DFT results

At the DFT (PBEsol) level, GaKOTe in Pmm2 shows an E_f of -1.0 eV/atom.

According to DFT-LDA, Nb2B3 in Cmcm (remark: doubtful: it includes the strain energy of another functional's geometry) has an E_f of -0.8 eV/atom.

At the MVS level, a two-dimensional crystal of GaSe (two monolayers stacked with a 180° twist, selenium above selenium) shows an electron affinity χ of 3.4 eV.

According to HSE06 hybrid DFT, Ba3STeSe in P2/c ((2+2) SL) has a theoretical energy gap of 2.5 eV.

According to AM05, AlInCu2S2Te2 in P1 has an electron effective mass m* of 0.12 m₀.

According to r2SCAN meta-GGA, Mn2N in Pnnm (remark: doubtful: it includes the strain energy of another functional's geometry) has an E_f of -0.3 eV/atom.

According to HISS+SOC, a two-dimensional crystal of PbAt2 (two monolayers stacked with a 180° twist, astatine above astatine) has a theoretical minimum vertical band gap of 1.361 eV.

At the r2SCAN meta-GGA level, Cu2AlB2 in Cmmm shows a cell volume per atom of 11 Å³ per atom.

At the MACE-MPA-0 (machine-learned potential) level, SnZn2Co2Ge in Amm2 ((1+1) SL) shows an E_f of -0.1 eV/atom.

At the DFT (PBEsol) level, GaInTiHf in P4mm shows a cell volume per atom of 18 Å³ per atom.

According to DFT (PBEsol), CoMnN2 in P-4m2 ((1+1) SL) has a near-Fermi-level density of states (DOS, window half-width ≈ 0.4 eV) of 0.787 states/eV per atom.

According to DFT (PBEsol), ZnInAsSe in R3m has an E_f of -0.4 eV/atom.

At the optB88-vdW level, Ti2CuAl2 in I4mm shows a near-Fermi-level density of states (DOS, window half-width ≈ 0.4 eV) of 0.709 states/eV per atom.

At the r2SCAN meta-GGA level, In4HgSeTeS in P2/m (1 + 1 superlattice) shows an E_f of -0.4 eV/atom.

At the SevenNet-0 (machine-learned potential) level, epsilon-TaN in P-62m shows a cell volume per atom of 12 Å³ per atom. In the lab, it shows a volume of 11.34 Å³/atom (diffraction).

At the r2SCAN+D4 level, a sheet of SiS2 (two layers, parallel, S over S) shows an electron affinity χ of 5.0 eV.

At the HSE06 hybrid DFT level, PtPdB in Pmn21 ((1+1) SL) shows a cell volume per atom of 13 Å³ per atom.

At the r2SCAN+rVV10 level, NbHfSe2Te2 in P3m1 shows an E_f of -1.0 eV/atom.

At the r2SCAN meta-GGA level, NbNiPt in Pmmm (1 + 1 superlattice) shows a cell volume per atom of 14 Å³ per atom.

According to SevenNet-0 (machine-learned potential), Sn2ZnMgSb4 in I-4 ((1+1) SL) has a G_Hill of 9.60 GPa, an E_Hill of 26.73 GPa, a highest Γ-point phonon frequency of the simulation cell of 248.5 1/cm, a ν_H of 0.392, an aggregate compressional wave velocity V_P of 3.312 km s⁻¹ and a S-wave velocity of the polycrystalline material of 1.395 km s⁻¹.

At the r2SCAN meta-GGA level, AgCO3 in R-3c shows a near-Fermi-level density of states (DOS, window half-width ≈ 0.4 eV) of 0.486 states/eV per atom.

According to BEEF-vdW, MnIr5 in Cmmm has a near-Fermi-level density of states (DOS, window half-width ≈ 0.4 eV) of 0.915 states/eV per atom, a spin polarization near E_F of 23.63 % and a maximum atom-resolved spin moment of 2.493 μB.

At the MACE-MPA-0 (machine-learned potential) level, InZrHfN in P2/m ((1+1) SL) shows a bulk modulus K of 135 GPa.

At the MS-PBEl level, tetragonal perovskite TiBaO3 (remark: doubtful) shows an orientationally averaged effective hole mass (harmonic average) of 1.227 m₀.